Simulation summary

[DFT-LDA] RbKPb2Sb2 (No. 99): density of states within about 0.2 eV of the Fermi level = 0.405 states/eV per atom
[DFT (r2SCAN)] CsSiS3 (P-1): lattice constant a = 6.213 Å, lattice constant b = 7.027 Å, lattice constant c = 7.790 Å, density = 3.009 g/cm³, mean distance to the nearest neighbour = 2.422 Å, shortest distance from S to its first shell of neighbours = 2.144 Å
[optB88-vdW] RbKAuAs (No. 11), -2.25% biaxial strain parallel to (010), zero out-of-plane strain: calculated band gap = 0.97 eV
[PET-OMat-S (machine-learned potential)] NbWVO9 (No. 156) (remark: without LO-TO splitting): highest zone-center phonon frequency = 912 cm⁻¹
[DFT (PBEsol)] LuTaN2O (No. 46): bulk modulus = 229 GPa
[DFT (r2SCAN)] LiK2BiBr6 (R3): mean electron effective mass = 0.79 electron masses
[optB88-vdW] Sc3BiSe4Te2 (No. 8): hole mass (harmonic mean over directions) = 0.586 m_e
[DFT (PBEsol)] CdIn4As4Se (No. 160): formation energy = -0.26 eV per atom
[r2SCAN-L] ZnLuNO (No. 51): volume = 13.5 Å³ per atom
[HISS] BaGa2Te4 (No. 125) (remark: doubtful): hole mass (harmonic mean over directions) = 0.306 m_e
[optB88-vdW] TiGeAs (I4mm): volume = 17.0 Å³ per atom
[hybrid DFT (HSE06)] Nb2Ti2GeSi (P4mm): bulk modulus = 176 GPa
[DFT (PBEsol)] In4AlSbP4 (No. 44): calculated band gap = 0.47 eV
[hybrid DFT (HSE06)] Zr2GaO (Cm): volume = 15.8 Å³ per atom
[DFT (PBEsol)] ScNb4Cu (No. 123) (remark: without LO-TO splitting): highest zone-center phonon frequency = 226 cm⁻¹
[hybrid DFT (HSE06)] Ca2RuIrGaSi (No. 25): calculated band gap = 0.00 eV
[hybrid DFT (HSE06)] Au3InSb2 (No. 139) (remark: doubtful: it includes the strain energy of another functional's geometry): formation energy = -0.06 eV per atom
[DFT (r2SCAN)] LiY2AuO2Te2 (P-4m2): lowest optical phonon at the zone centre (negative if imaginary) = 31.25 cm⁻¹
[DFT (PBEsol)] RuPt3 (No. 221): density = 19.54 g/cm³, mean distance to the nearest neighbour = 2.742 Å, lattice constant a = 3.878 Å, mean distance from Pt to its 12 nearest neighbours = 2.742 Å, mean distance from Ru to its 12 nearest neighbours = 2.742 Å
[WC] Hf4RhZn (No. 123), +3% (001) biaxial strain: calculated band gap = 0.00 eV
[HSE06+D3(BJ)] Mg3AlGaSe6 (No. 160), uniaxial strain ε = +3% along [1-100]: calculated smallest direct gap = 0.570 eV
[DFT (PBEsol)] Cu6Se3S (R3): formation energy = -0.12 eV per atom
[DFT (r2SCAN)] Li2IrGa (No. 216): volume = 13.1 Å³ per atom [experiment: Li2IrGa (Fm-3m): volume 13.77 Å³/atom (diffraction)]
[DFT (PBEsol)] TaAg2In (P4mm): resistivity times mean free path, ρλ (mean over directions) = 14.53 10⁻¹⁶ Ω m², resistivity times mean free path, ρλ (in the basal plane) = 12.76 10⁻¹⁶ Ω m², resistivity times mean free path, ρλ (along c) = 20.09 10⁻¹⁶ Ω m², Poisson's ratio (Hill average) = 0.341, longitudinal speed of sound in a polycrystal = 4.051 km/s, transverse speed of sound in a polycrystal = 1.989 km/s